Computed values

formula  symmetry  case  theory  result  measured
BiTiO3  Pm-3m  at 6 GPa  PBEsol  unit-cell edge length a 3.881 Å; ρ 8.661 g/cc; mean nearest-neighbour (NN) spacing 2.101 Å; shortest O–X distance (X in the first shell) 1.940 Å; longest O–neighbour distance in the first coordination sphere 1.940 Å; ΔV/V -2.853 %  -
Cs2Pb2Cl3I3  P-4m2  at 6 GPa  PBE  unit-cell edge length a 5.634 Å; lattice parameter c 11.56 Å; ρ 5.281 g/cc; mean nearest-neighbour (NN) spacing 2.995 Å; shortest I–X distance (X in the first shell) 2.894 Å; longest I–neighbour distance in the first coordination sphere 3.123 Å  -
GaAl3O6  Pm  +1.6% biaxial strain in the (001) plane  PBEsol  unit-cell edge length a 5.379 Å; b lattice parameter 3.105 Å; lattice parameter c 6.059 Å; ρ 4.237 g/cc; mean nearest-neighbour (NN) spacing 1.893 Å; shortest O–X distance (X in the first shell) 1.755 Å  -
YNi2Si2  I4/mmm  -  PBEsol  unit-cell edge length a 3.929 Å; lattice parameter c 9.436 Å; ρ 5.984 g/cc; mean nearest-neighbour (NN) spacing 2.429 Å  a = 3.955, c = 9.568 Å (powder, X-ray diffraction)
Co2NiCu2  P3m1  -1.5% uniaxial strain along [0001]  PBEsol  unit-cell edge length a 2.482 Å; lattice parameter c 19.99 Å; ρ 9.458 g/cc; mean nearest-neighbour (NN) spacing 2.434 Å; shortest Ni–X distance (X in the first shell) 2.399 Å; longest Ni–neighbour distance in the first coordination sphere 2.482 Å  -
NaLaAg2Zn2  Cm  -1.6% uniaxial strain along [010]  PBEsol  unit-cell edge length a 10.47 Å; b lattice parameter 4.589 Å; lattice parameter c 7.256 Å; ρ 6.641 g/cc; mean nearest-neighbour (NN) spacing 2.772 Å; shortest La–X distance (X in the first shell) 3.098 Å  -
FeNi2ZnAl2  Pm  -1% uniaxial strain along [001]  PBE  unit-cell edge length a 6.340 Å; b lattice parameter 2.966 Å; lattice parameter c 8.014 Å; ρ 6.766 g/cc; mean nearest-neighbour (NN) spacing 2.470 Å; shortest Al–X distance (X in the first shell) 2.447 Å  -
Ga3AlO6  Cm  +1% uniaxial strain along [010]  PBEsol  unit-cell edge length a 12.13 Å; b lattice parameter 3.055 Å; lattice parameter c 5.769 Å; ρ 5.310 g/cc; mean nearest-neighbour (NN) spacing 1.838 Å; shortest Al–X distance (X in the first shell) 1.780 Å  -
Ca3FeBSi2  C2/m  -  PBE  unit-cell edge length a 10.60 Å; b lattice parameter 4.242 Å; lattice parameter c 13.28 Å; lattice angle β of the conventional cell 111.5 deg  -
CoAuSn8  C222  -3% uniaxial strain along [100]  PBEsol  unit-cell edge length a 6.215 Å; b lattice parameter 11.44 Å; lattice parameter c 6.433 Å; ρ 8.750 g/cc; mean nearest-neighbour (NN) spacing 2.677 Å; shortest Sn–X distance (X in the first shell) 2.636 Å  -
InAuO  Cmme  -  PBE  unit-cell edge length a 6.389 Å; b lattice parameter 8.473 Å; lattice parameter c 4.773 Å; ρ 8.426 g/cc; mean nearest-neighbour (NN) spacing 2.167 Å  -
Mo3ReS4Te4  Pm  -  r2SCAN+D3(BJ)  unit-cell edge length a 5.950 Å; b lattice parameter 3.287 Å; lattice parameter c 13.09 Å; ρ 7.226 g/cc; mean nearest-neighbour (NN) spacing 2.519 Å; lattice angle β of the conventional cell 93.00 deg  -
NaP2BiSe6  P21  +1% biaxial strain in the (001) plane  PBE  unit-cell edge length a 7.119 Å; b lattice parameter 7.679 Å; lattice parameter c 9.941 Å; ρ 4.696 g/cc; mean nearest-neighbour (NN) spacing 2.362 Å; shortest Bi–X distance (X in the first shell) 2.876 Å  -
CoNi3Ge2Si2  Pm  +1.6% biaxial strain in the (010) plane  PBE  unit-cell edge length a 5.452 Å; b lattice parameter 3.203 Å; lattice parameter c 5.917 Å; ρ 7.013 g/cc; mean nearest-neighbour (NN) spacing 2.323 Å; shortest Si–X distance (X in the first shell) 2.277 Å  -
2H delafossite copper aluminum dioxide  -  -4.5% uniaxial strain along [0001]  PBEsol  unit-cell edge length a 2.892 Å; lattice parameter c 10.78 Å; ρ 5.213 g/cc; mean nearest-neighbour (NN) spacing 1.817 Å; shortest Cu–X distance (X in the first shell) 1.790 Å; longest Cu–neighbour distance in the first coordination sphere 1.790 Å  unstrained CuAlO2 (P63/mmc): a = 2.858, c = 11.293 Å (diffraction); unstrained CuAlO2 (rhombohedral, R-3m): density 5.104 g/cm³ (X-ray)
SiGe5N8  Pm  -  PBE  unit-cell edge length a 8.040 Å; b lattice parameter 3.081 Å; lattice parameter c 8.055 Å; ρ 4.831 g/cc; mean nearest-neighbour (NN) spacing 1.821 Å; lattice angle β of the conventional cell 119.9 deg  -
LaYAl2O6  R32  -0.8% biaxial strain in the (0001) plane  PBEsol  unit-cell edge length a 5.272 Å; lattice parameter c 12.92 Å; ρ 6.052 g/cc; mean nearest-neighbour (NN) spacing 1.976 Å; shortest Y–X distance (X in the first shell) 2.266 Å; longest Y–neighbour distance in the first coordination sphere 2.266 Å  -
Ga4PAsSb2  Cm  +1.6% biaxial strain in the (001) plane  PBEsol  unit-cell edge length a 13.85 Å; b lattice parameter 4.193 Å; lattice parameter c 7.076 Å; ρ 5.170 g/cc; mean nearest-neighbour (NN) spacing 2.477 Å; shortest As–X distance (X in the first shell) 2.475 Å  -
wurtzite BeS  P63mc  at 10 GPa  PBE  unit-cell edge length a 3.335 Å; lattice parameter c 5.506 Å; ρ 2.572 g/cc; mean nearest-neighbour (NN) spacing 2.048 Å; shortest S–X distance (X in the first shell) 2.048 Å; longest S–neighbour distance in the first coordination sphere 2.056 Å  BeS (ZnS type, F-43m) at ambient pressure: density 2.36 g/cm³
Pd3Ge  Fm-3m  at 15 GPa  r²SCAN  unit-cell edge length a 6.050 Å; ρ 11.76 g/cc; mean nearest-neighbour (NN) spacing 2.620 Å; mean bond length between the Pd site and its 8 nearest neighbours 2.620 Å  -
GeSi9C2  Cm  -1.5% biaxial strain in the (010) plane  r²SCAN  unit-cell edge length a 18.41 Å; b lattice parameter 3.620 Å; lattice parameter c 6.192 Å; ρ 2.981 g/cc; mean nearest-neighbour (NN) spacing 2.063 Å; shortest C–X distance (X in the first shell) 1.894 Å  -
MnFePt6  P4/mmm  +1.5% uniaxial strain along [110]  r²SCAN  unit-cell edge length a 3.923 Å; lattice parameter c 7.766 Å; ρ 17.81 g/cc; mean nearest-neighbour (NN) spacing 2.741 Å; shortest Pt–X distance (X in the first shell) 2.738 Å; longest Pt–neighbour distance in the first coordination sphere 2.796 Å  -
ZrZnP  P-62m  +2.4% uniaxial strain along [0001]  PBE  unit-cell edge length a 6.687 Å; lattice parameter c 3.792 Å; ρ 6.364 g/cc; mean nearest-neighbour (NN) spacing 2.540 Å; shortest Zn–X distance (X in the first shell) 2.509 Å; longest Zn–neighbour distance in the first coordination sphere 2.574 Å  -
HfTiNi2Si4  Pm  +1% uniaxial strain along [100]  PBE  unit-cell edge length a 5.978 Å; b lattice parameter 2.911 Å; lattice parameter c 6.642 Å; ρ 6.553 g/cc; mean nearest-neighbour (NN) spacing 2.434 Å; shortest Hf–X distance (X in the first shell) 2.684 Å  -
Sn4S5Se3  P3m1  -  PBE+D3(BJ)  unit-cell edge length a 3.729 Å; lattice parameter c 23.64 Å; ρ 5.086 g/cc; mean nearest-neighbour (NN) spacing 2.627 Å; shortest Se–X distance (X in the first shell) 2.695 Å; longest Se–neighbour distance in the first coordination sphere 2.701 Å  -
Cu4TiS4  I-42m  -3% biaxial strain in the (001) plane  PBEsol  unit-cell edge length a 5.197 Å; lattice parameter c 10.82 Å; ρ 4.889 g/cc; mean nearest-neighbour (NN) spacing 2.275 Å; shortest Ti–X distance (X in the first shell) 2.282 Å; longest Ti–neighbour distance in the first coordination sphere 2.282 Å  -
TiMo6Al  Pm-3  -3% uniaxial strain along [111]  PBE  unit-cell edge length a 4.991 Å; ρ 8.696 g/cc; mean nearest-neighbour (NN) spacing 2.561 Å; shortest Al–X distance (X in the first shell) 2.762 Å; longest Al–neighbour distance in the first coordination sphere 2.819 Å; average lateral strain 1.094 %  -
Sr2PbTi3O9  P4/mmm  -1% biaxial strain in the (001) plane  r²SCAN  unit-cell edge length a 3.882 Å; lattice parameter c 11.85 Å; ρ 6.228 g/cc; mean nearest-neighbour (NN) spacing 2.109 Å; shortest Ti–X distance (X in the first shell) 1.941 Å; longest Ti–neighbour distance in the first coordination sphere 1.996 Å  -
Pb3Hf2TiO9  P4/mmm  at 4 GPa  PBE  unit-cell edge length a 4.077 Å; lattice parameter c 12.13 Å; ρ 9.638 g/cc; mean nearest-neighbour (NN) spacing 2.170 Å; shortest O–X distance (X in the first shell) 1.911 Å; longest O–neighbour distance in the first coordination sphere 2.090 Å  -
La2FeAlO6  R-3  +0.5% biaxial strain in the (0001) plane  PBEsol  unit-cell edge length a 5.390 Å; lattice parameter c 12.95 Å; ρ 6.982 g/cc; mean nearest-neighbour (NN) spacing 2.011 Å; shortest La–X distance (X in the first shell) 2.468 Å; longest La–neighbour distance in the first coordination sphere 2.468 Å  -
LiAgNb2O6  R3  +2.4% biaxial strain in the (0001) plane  PBE  unit-cell edge length a 5.479 Å; lattice parameter c 15.10 Å; ρ 5.034 g/cc; mean nearest-neighbour (NN) spacing 1.997 Å; shortest O–X distance (X in the first shell) 1.910 Å; longest O–neighbour distance in the first coordination sphere 1.912 Å  -
cubic barium metatitanate  -  -  PBE  unit-cell edge length a 4.027 Å; ρ 5.928 g/cc; mean nearest-neighbour (NN) spacing 2.180 Å  a = 4.012 Å (cubic perovskite, phase stable above 393 K), density 6.02 g/cm³ (cubic)